tetragonal Fe$_{3}$B (I$\bar{4}$2m, #121), biaxially strained by -3% in the (001) plane
functional: HSE
magnetic moment per atom: 1.87 Bohr magnetons per atom

InGaAl2P2SbAs (Cm), -3% biaxial strain in the (010) plane, other dimensions held
functional: r²SCAN
theoretical E$_{gap}$: 0.49 eV

monoclinic C$_{10}$H$_{2}$Br$_{2}$O$_{2}$S$_{2}$ (C2/c, #15)
functional: r²SCAN+D3(BJ)
cell length a: 21.65 Å
length of lattice vector b: 5.648 Å
length of lattice vector c: 17.67 Å
mass per unit volume: 2.402 g/cm^3
mean nearest-neighbor separation: 1.370 Å
cell angle beta (conventional cell): 104.6 °
expt.: a = 21.681, b = 5.678, c = 17.768 Å (single crystal, 100 K, single-crystal X-ray diffraction, on the paper's own axes)

cubic Fe$_{2}$MnPd (Fm$\bar{3}$m, #225), pressurized to 20 GPa
functional: r²SCAN
magnetic moment per atom: 2.41 Bohr magnetons per atom

C14H12F12I2N2 (P-1), at 2 GPa
functional: DFT-LDA
remark: doubtful
directionally averaged hole effective mass (harmonic mean): 2.664 mₑ

trigonal CdHfN$_{2}$ (P3m1, #156)
functional: vdW-DF-C09
electron effective mass m*: 0.20 mₑ

tetragonal RuAl$_{2}$ (I4/mmm, #139)
functional: PBEsol+DMFT
largest long-lived d-shell local moment in the paramagnetic state: 0.046 μB
instantaneous d-shell moment (maximum over sites): 1.383 μB
m*/m$_{band}$: 1.090

VSiC2 (P3m1), +0.5% uniaxial strain along [11-20]
functional: DFT-LDA
D(E) averaged from about 0.4 eV below to about 0.4 eV above E$_{F}$: 0.396 states/eV per atom

hexagonal KIBr$_{2}$ (P6$_{3}$/mmc, #194)
functional: WC
single-crystal elastic constant C11: 9.81 GPa
single-crystal elastic constant C12: 7.09 GPa
single-crystal elastic constant C13: 9.01 GPa
single-crystal elastic constant C33: 22.01 GPa
single-crystal elastic constant C44: 0.23 GPa

hexagonal TiCoSi (P$\bar{6}$2m, #189), biaxially strained by -4.5% in the (10$\bar{1}$0) plane
functional: HSE
theoretical E$_{gap}$: 0.00 eV

monoclinic In$_{3}$Ga$_{5}$As$_{7}$Sb (Pm, #6)
functional: PBEsol+D3(BJ)
remark: doubtful: it includes the strain energy of another functional's geometry
enthalpy of formation: -0.14 eV atom⁻¹

tetragonal CaAgTeF (P4/nmm, #129), -1% axial strain in the [001] direction
functional: r²SCAN
remark: doubtful
directionally averaged hole effective mass (harmonic mean): 0.511 mₑ

tetragonal TaW$_{2}$Al$_{5}$ (P4/mmm, #123)
functional: r²SCAN
atomic volume: 15.4 Å3/atom

monoclinic BaNaBiS$_{3}$ (P2$_{1}$/m, #11)
functional: SCAN
theoretical minimum direct band gap: 1.508 eV

tetragonal MgZrF$_{6}$ (P4/mmm, #123), P4/mmm atomic arrangement with 67% mixed pairs
functional: HSE
E − E(Fm$\bar{3}$m ordering): 85.88 meV/atom

cubic CH$_{4}$ (I$\bar{4}$3m, #217)
functional: r²SCAN+D3(BJ)
remark: doubtful: two programs disagree under rVV10
lowest optical-branch frequency at the BZ center (negative for an imaginary mode): 187.6 1/cm

Al3SiCP2N (Pm)
functional: GGA-PBEsol
theoretical E$_{gap}$: 0.35 eV

K4WO5 (I4), -1% biaxial strain in the (110) plane
functional: DFT-LDA
electron effective mass m*: 0.67 mₑ

CuMn2NbO6 (R3)
functional: vdW-DF-cx
magnetic moment per atom: 0.20 Bohr magnetons per atom

tetragonal Sr$_{2}$CuO$_{2}$Cl$_{2}$ (I4/mmm, #139)
functional: GGA-PBEsol
D(E) averaged from about 0.2 eV below to about 0.2 eV above E$_{F}$: 0.124 states/eV per atom

rhombohedral CdSc$_{2}$S$_{4}$ (R$\bar{3}$m, #166)
functional: r²SCAN+D3(BJ)
enthalpy of formation: -1.78 eV atom⁻¹

tetragonal Pt$_{5}$CuP (P4/mmm, #123), biaxially strained by -1.5% in the (001) plane
functional: GGA-PBEsol
atomic volume: 14.4 Å3/atom

monoclinic C$_{16}$H$_{10}$ZnN$_{4}$S$_{4}$ (C2, #5), biaxially strained by +1% in the (010) plane
functional: r²SCAN+D3(BJ)
cell length a: 22.77 Å
length of lattice vector b: 4.913 Å
length of lattice vector c: 8.010 Å
mass per unit volume: 1.778 g/cm^3
mean nearest-neighbor separation: 1.254 Å
d$_{min}$(H–first shell): 1.082 Å

BaGd2NiO5 (Immm)
functional: GGA-PBEsol
D(E) averaged from about 0.2 eV below to about 0.2 eV above E$_{F}$: 0.293 states/eV per atom
spin polarisation near the Fermi level: -62.76 %
maximum site-projected spin moment: 6.771 μB